First-principles data

We ran PET-OMAD-S (machine-learned potential) on C4HfSi2Ti (P3m1) (+1.5% isotropic strain within the (0001) plane) and found that its energy relative to the unstrained cell is 5.891 meV/atom and its mean in-plane stress, positive in tension is 4.891 GPa.

When CGeLi4O6 (C2) is calculated with PBEsol, the mean electron mass is 1.27 electron masses.

When Sr2PbZrO6 (Fm-3m) (at 5 GPa) is calculated with SevenNet-0 (machine-learned potential), the lowest optical phonon at the zone centre (negative if imaginary) is -194.1 cm⁻¹.

We ran vdW-DF-cx on cubic perovskite BaO3Zr (uniaxial strain ε = -2.4% along [110]) and found that its volume is 14.6 Å³ per atom. In experiments on unstrained BaO3Zr (Pm-3m), the volume is 14.73 Å³/atom (diffraction).

We ran HSE06@PBE on GeSi7 (P-43m) (+2% uniaxial strain along [111], other dimensions held) and found that its calculated smallest direct gap is 0.922 eV.

When F6Na2Ni (Fm-3m) is calculated with PBE, the Poisson's ratio (Hill average) is 0.290, the longitudinal speed of sound in a polycrystal is 3.829 km/s, the transverse speed of sound in a polycrystal is 2.082 km/s and the elastic Debye temperature is 296.9 K.

We ran LDA+U on ZnSnO2 (P4mm) (remark: doubtful) and found that its mean electron mass is 0.34 electron masses.

We ran LDA on half-Heusler TiPtGe (F-43m) and found that its volume is 16.9 Å³ per atom.

We ran PBE on tetragonal SrTiO3 (I4/mcm) and found that its volume is 12.2 Å³ per atom. As measured, it has a volume of 11.84 Å³/atom (diffraction).

We ran EAM (force field) on L10 FeNi (uniaxial strain ε = -1.5% along [001]) and found that its energy relative to the unstrained cell is 0.729 meV/atom and its uniaxial stress, positive in tension is -1.427 GPa.

When CoMg2O8V2 (Cmce) is calculated with r²SCAN, the largest spin moment on one atom is 2.660 μB.

When PtPd4RuSi3 (Pm) is calculated with RPBE, the density of states within about 0.2 eV of the Fermi level is 0.408 states/eV per atom.